{"compound": "TiCo2B4", "space_group": "Immm", "method": "revTPSS", "N(E) within ~0.2 eV of E_F [states/eV per atom]": 0.408}
{"compound": "Zr6GaAl", "space_group": "P-6m2", "method": "hybrid DFT (HSE06)", "N(E) within ~0.2 eV of E_F [states/eV per atom]": 0.586}
{"compound": "V2MoGe2", "space_group": "P4/mbm", "system": "-1% biaxial strain in the (110) plane", "method": "DFT (r2SCAN)", "N(E) within ~0.2 eV of E_F [states/eV per atom]": 0.800, "energy relative to the unstrained structure [meV per atom]": 2.968, "mean in-plane normal stress in the tension-positive convention [GPa]": -3.274}
{"compound": "Hf3S5Te", "space_group": "P3m1", "system": "+1.5% shear strain between [11-20] and [0001]", "method": "r2SCAN+D3(BJ)", "N(E) within ~0.2 eV of E_F [states/eV per atom]": 0.189, "energy relative to the unstrained structure [meV per atom]": 0.163, "τ_shear [GPa]": 0.149}
{"compound": "Mg2Sc6O", "space_group": "Fm-3m", "system": "-3.6% biaxial strain in the (001) plane", "method": "r2SCAN+D3(BJ)-ATM", "N(E) within ~0.2 eV of E_F [states/eV per atom]": 1.031, "energy relative to the unstrained structure [meV per atom]": 20.14, "mean in-plane normal stress in the tension-positive convention [GPa]": -4.594}
{"compound": "Ca3In4Al2", "space_group": "C2/m", "method": "DFT (r2SCAN)", "remark": "doubtful: this method may have relaxed the cell to another structure than the given one", "N(E) within ~0.2 eV of E_F [states/eV per atom]": 0.367}
{"compound": "Ba2Zn7Sn", "space_group": "P-4m2", "method": "r2SCAN+D3(BJ)", "N(E) within ~0.2 eV of E_F [states/eV per atom]": 0.581}
{"compound": "Au2WSe", "space_group": "R-3m", "method": "DFT-PBEsol", "N(E) within ~0.2 eV of E_F [states/eV per atom]": 1.279, "mean magnitude of the group velocity on the Fermi surface [10⁵ m/s]": 2.524, "isotropic shear modulus μ (Hill approximation) [GPa]": 25.36, "Young's modulus (Voigt–Reuss–Hill average) [GPa]": 71.63, "second-order elastic constant C11 [GPa]": 177.3, "second-order elastic constant C12 [GPa]": 95.91}
{"compound": "TiAu3", "space_group": "Pmmn", "method": "EV93", "N(E) within ~0.2 eV of E_F [states/eV per atom]": 0.668}
{"compound": "orthorhombic TiPd martensite", "system": "under uniaxial strain of -3.6% in the [100] direction", "method": "MN15-L", "N(E) within ~0.2 eV of E_F [states/eV per atom]": 1.093, "mean magnitude of the group velocity on the Fermi surface [10⁵ m/s]": 3.132}
{"compound": "ZrTiN2", "space_group": "C2/m", "system": "under uniaxial strain of -3% in the [100] direction", "method": "DFT (r2SCAN)", "N(E) within ~0.2 eV of E_F [states/eV per atom]": 0.383, "energy relative to the unstrained structure [meV per atom]": 11.73, "applied uniaxial stress (σ > 0 for tension) [GPa]": -11.26}
{"compound": "2H-TaSe2", "system": "uniaxial [11-20] strain of -3%, laterally clamped", "method": "optB88-vdW", "N(E) within ~0.2 eV of E_F [states/eV per atom]": 0.814}
{"compound": "Ge2Si5C", "space_group": "P3m1", "system": "pressure: 12 GPa", "method": "DFT-PBEsol", "N(E) within ~0.2 eV of E_F [states/eV per atom]": 0.153}
{"compound": "Y2CoPdC", "space_group": "P4/mmm", "method": "hybrid DFT (HSE06)", "N(E) within ~0.2 eV of E_F [states/eV per atom]": 0.338}
{"compound": "Hf3Zr3CoBi2", "space_group": "P-62m", "method": "DFT (r2SCAN)", "N(E) within ~0.2 eV of E_F [states/eV per atom]": 0.670}
{"compound": "CsCl-type NpTe", "method": "DFT (r2SCAN)", "N(E) within ~0.2 eV of E_F [states/eV per atom]": 1.742, "mean magnitude of the group velocity on the Fermi surface [10⁵ m/s]": 1.020, "spin polarization near E_F [%]": 97.70, "largest single-site spin moment (m_max) [μ_B]": 4.418}
{"compound": "Ru5Mn3", "space_group": "I4/mmm", "method": "DFT-PBEsol", "remark": "not the ground state", "N(E) within ~0.2 eV of E_F [states/eV per atom]": 1.142, "spin polarization near E_F [%]": 6.34, "largest single-site spin moment (m_max) [μ_B]": 2.077}
{"compound": "CsNaMgPb", "space_group": "Ama2", "system": "under uniaxial strain of +1.5% in the [001] direction", "method": "DFT (r2SCAN)", "remark": "doubtful: the average over energy may be far from the value at the Fermi level itself, and can even change the other way", "N(E) within ~0.2 eV of E_F [states/eV per atom]": 0.310}
{"compound": "Ba2IrPtS6", "space_group": "Fm-3m", "method": "DFT (LDA)", "remark": "doubtful", "N(E) within ~0.2 eV of E_F [states/eV per atom]": 1.294}
{"compound": "NpAu2Ge2", "space_group": "I4/mmm", "method": "OFR2", "remark": "not the ground state", "N(E) within ~0.2 eV of E_F [states/eV per atom]": 0.401, "spin polarization near E_F [%]": 35.64, "largest single-site spin moment (m_max) [μ_B]": 3.860}
{"compound": "Fe3Ni5", "space_group": "R-3m", "system": "+1.6% biaxial strain in the (0001) plane", "method": "DFT (r2SCAN)", "N(E) within ~0.2 eV of E_F [states/eV per atom]": 0.896, "spin polarization near E_F [%]": -69.01, "largest single-site spin moment (m_max) [μ_B]": 2.964, "energy relative to the unstrained structure [meV per atom]": 6.866, "mean in-plane normal stress in the tension-positive convention [GPa]": 5.975}
{"compound": "HfZrN2", "space_group": "P-6m2", "method": "DFT (LDA)", "N(E) within ~0.2 eV of E_F [states/eV per atom]": 0.268}
{"compound": "SrAuAg", "space_group": "C2/m", "method": "DFT (r2SCAN)", "N(E) within ~0.2 eV of E_F [states/eV per atom]": 0.305}
{"compound": "PbSnCdSe3", "space_group": "I4mm", "method": "BEEF-vdW", "N(E) within ~0.2 eV of E_F [states/eV per atom]": 0.067}
{"compound": "Ni7Ge", "space_group": "Pmm2", "method": "AM05", "N(E) within ~0.2 eV of E_F [states/eV per atom]": 1.606, "spin polarization near E_F [%]": -55.21, "largest single-site spin moment (m_max) [μ_B]": 0.506}
{"compound": "Au3Ag4In2", "space_group": "C2/m", "method": "vdW-DF3-opt2", "N(E) within ~0.2 eV of E_F [states/eV per atom]": 0.303}
{"compound": "Ag2Al", "space_group": "Pmmn", "system": "-1.5% equibiaxial strain in (001)", "method": "DFT-PBEsol", "N(E) within ~0.2 eV of E_F [states/eV per atom]": 0.315, "energy relative to the unstrained structure [meV per atom]": 3.510, "mean in-plane normal stress in the tension-positive convention [GPa]": -2.483}
{"compound": "LaScSi", "space_group": "I4/mmm", "method": "PBEsol+SOC", "N(E) within ~0.2 eV of E_F [states/eV per atom]": 1.245}
{"compound": "CoFe", "space_group": "P-3m1", "measured": "CoFe (Pm-3m): ordered moment 2.8 μB (for Fe, ordered alloy, approximate, neutron diffraction and magnetization)", "method": "DFT (LDA)", "remark": "not the ground state", "N(E) within ~0.2 eV of E_F [states/eV per atom]": 1.581, "mean magnitude of the group velocity on the Fermi surface [10⁵ m/s]": 2.234, "spin polarization near E_F [%]": -9.65, "largest single-site spin moment (m_max) [μ_B]": 2.029}
{"compound": "RuPd2Pt6", "space_group": "Immm", "method": "DFT-PBEsol", "remark": "doubtful", "N(E) within ~0.2 eV of E_F [states/eV per atom]": 1.792, "largest single-site spin moment (m_max) [μ_B]": 0.729}
{"compound": "BaMn2Ge2", "space_group": "I4/mmm", "system": "+2% equibiaxial strain in (001)", "measured": "unstrained BaMn2Ge2 (I4/mmm): ordered moment 3.66 μB (for Mn, 2 K, neutron powder diffraction)", "method": "DFT-PBEsol", "N(E) within ~0.2 eV of E_F [states/eV per atom]": 0.656, "spin polarization near E_F [%]": -45.78, "largest single-site spin moment (m_max) [μ_B]": 2.252, "magnetocrystalline anisotropy energy E_MCA (positive favors an easy axis) [meV per atom]": 0.362, "uniaxial magnetocrystalline anisotropy constant K_u (positive for easy axis) [MJ/m³]": 2.841, "orbital contribution to the magnetic moment of the most magnetic element [μ_B]": 0.029}
{"compound": "PdCu4", "space_group": "Immm", "method": "WC", "N(E) within ~0.2 eV of E_F [states/eV per atom]": 0.325}